Computed values

At the HSE06 level, In2AlAs3(11-20) surface (P3m1, no. 156) (6.4 Å film) shows a calculated band-gap energy of 1.1 eV. At the r2SCAN level, HfZr3(11-20) surface (P-6m2, no. 187) (7.9 Å film) shows a calculated band-gap energy of 0.0 eV. At the HSE06@PBE level, wurtzite SiC(10-10) surface (10.7 Å film, hydrogen-capped) shows a calculated band-gap energy of 3.7 eV. Experiment gives bulk SiC (2H, P63mc) a band gap of 3.3 eV. According to HSE06, the (001) surface of rock-salt CsBr (Fm-3m) (14.4 Å film) has a calculated band-gap energy of 5.3 eV. Measurements on bulk CsBr (Pm-3m) find a band gap of 7.3 eV. According to HSE06, a (10-10) film of CrTe (about 10 Å thick) has a calculated band-gap energy of 0.0 eV. According to r2SCAN, wurtzite ZnSe(10-10) surface (P63mc, no. 186) (10.5 Å film) has a calculated band-gap energy of 2.2 eV. In experiments on bulk ZnSe (wurtzite, P63mc), the band gap is 2.8 eV. According to HSE06@PBE, the (010) surface of InGaN2 (Pmc21) (5.9 Å film) has a calculated band-gap energy of 1.7 eV. Experiment gives In0.5Ga0.5N (alloy, wurtzite, P63mc) a band gap of 1.75 eV (film, 295 K, optical absorption). According to HSE06@PBE, alpha-quartz GeO2 (P3221, no. 154) has a calculated band-gap energy of 5.0 eV. Experimentally, it has a band gap of 6.6 eV (hexagonal, quartz type). According to r2SCAN, Ga3AlN4 (Cm, no. 8) has a calculated band-gap energy of 2.8 eV. Experimentally, Al0.25Ga0.75N (alloy) has an optical gap of 4.2 eV (film, nanostructure, 10 K, approximate absorption edge, waveguide layer in GaN quantum dot heterostructure, photoluminescence excitation). At the HSE06 level, Pb2SeTe (P4/mmm, no. 123) shows a calculated band-gap energy of 0.6 eV. In the lab, PbSe0.5Te0.5 (alloy, Fm-3m) shows a band gap of 0.3 eV (300 K, optical gap). According to HSE06, a film, in (001) orientation, of ZnWO4 (about 7 Å thick, with Se for the outermost O) has a calculated band-gap energy of 0.7 eV. At the HSE06@PBE level, ZnHfSb2 (R3m, no. 160) shows a calculated band-gap energy of 0.8 eV. According to HSE06, a film, in (110) orientation, of InAs (about 11 Å thick, with P for the outermost As) has a calculated band-gap energy of 1.3 eV. At the LDA level, CuInPI(11-20) surface (R3m, no. 160) (10.3 Å film) shows a calculated band-gap energy of 0.8 eV. At the PBE level, cubic AlN(110) surface (F-43m, no. 216) (7.7 Å film) shows a calculated band-gap energy of 2.4 eV. Measurements on bulk AlN (zinc blende, F-43m) find a band gap of 5.34 eV (indirect). At the MS2 level, the (100) surface of PbGeSSe (Pmn21) (8.0 Å film) shows a calculated band-gap energy of 1.1 eV. According to PBE+D3(BJ), Bi3SbSe3Te3 (Cm, no. 8) (remark: doubtful: the gap is so narrow that the bands may be crossed or inverted) has a calculated band-gap energy of 0.1 eV. At the HSE06 level, BaHfN2(11-20) surface (R3m, no. 160) (5.5 Å film) shows a calculated band-gap energy of 1.0 eV. In experiments on bulk BaHfN2 (P4/nmm), the band gap is 2.17 eV (polycrystal, optical absorption edge). At the HSE06 level, a film, in (110) orientation, of PdAsSe (about 9 Å thick, with Te for the outermost Se) shows a calculated band-gap energy of 0.0 eV. At the PBE level, ScAlO3(11-20) surface (R3c, no. 161) (5.1 Å film) shows a calculated band-gap energy of 3.8 eV. According to optB88-vdW, monoclinic HfO2(010) surface (7.7 Å film) has a calculated band-gap energy of 2.1 eV. Measurements on bulk HfO2 (monoclinic, P21/c) find a band gap of 5.8 eV. According to PBE+D3(BJ), a freestanding sheet of 2H-SnS2 (P-3m1, no. 164) (2 layers) has a calculated band-gap energy of 1.5 eV. Experiment gives SnS2 (P-3m1) a band gap of 2.27 eV (monolayer). According to HSE06, ScAlN2(11-20) surface (R-3m, no. 166) (7.6 Å film) has a calculated band-gap energy of 1.6 eV. At the HSE06@PBE level, α-quartz SiO2(0001) surface (7.4 Å film) shows a calculated band-gap energy of 5.4 eV. When bulk SiO2 (hexagonal, P3121) is measured, the band gap is 8.9 eV (direct). At the HSE06@PBE level, Cs4Sb3P3 (Cm, no. 8) shows a calculated band-gap energy of 1.0 eV. At the optB86b-vdW level, TiCrC2(11-20) surface (R-3m, no. 166) (4.4 Å film) (remark: doubtful) shows a calculated band-gap energy of 0.0 eV. According to HSE06@PBE, Bi2O2Se (I4/mmm, no. 139) has a calculated band-gap energy of 1.1 eV. According to HSE06, TaNbSe8 (P422, no. 89) has a calculated band-gap energy of 0.0 eV. At the revPBE+D3(BJ) level, Ca10ZnCdO12 (C2/m, no. 12) shows a calculated band-gap energy of 3.2 eV. At the LDA level, antifluorite Na2Te(110) surface (7.8 Å film) shows a calculated band-gap energy of 1.7 eV. According to PBE, a film, in (010) orientation, of V2O5 (about 12 Å thick, with Se for the outermost O) has a calculated band-gap energy of 0.7 eV. According to PBEsol, the (010) surface of Ni2GeSi (Pmn21) (15.7 Å film) has a calculated band-gap energy of 0.0 eV.